Computed values

Crystal; Space group; Case; Functional; Result; measured
monoclinic H1 I1 Li6 S2; C2; (001) plane strained biaxially by +1.5%; MACE-MPA-0 (machine-learned potential); V/N 18.7 Å^3/atom; -
SnMoSe4; P2/m; -; vdW-DF; V/N 27.6 Å^3/atom; -
cubic HfNiSi (hafnium nickel silicide); F4̄3m; -; LAK; formation energy per atom -0.73 eV atom⁻¹; -
tetragonal intermetallic RuCoAl₂; P4/mmm; -; r2SCAN meta-GGA; formation energy per atom -0.64 eV atom⁻¹; -
orthorhombic Ge2 N3 Na1; Cmc2₁; uniaxially strained by -1.5% along [010]; DFT (PBE); "lowest zone-center optical phonon frequency (negative if imaginary) 145.7 cm-1; ε_∞ (isotropic average) 5.151; static refractive index n(0) averaged over directions 2.270"; -
orthorhombic Ge2 S1 Se1; Pmm2; -; DFT (PBEsol); V/N 20.7 Å^3/atom; -
rhombohedral AgTaP₂ (silver tantalum phosphide); R3̄m; -; DFT (PBEsol); V/N 16.5 Å^3/atom; -
Ga2AlN3; P3m1; -1% biaxial strain in the (11-20) plane; HSE06@PBE; calculated band-gap energy 3.86 eV; Ga2AlN3 (alloy, P63mc): band gap = 4.09 eV (film, photoluminescence peak)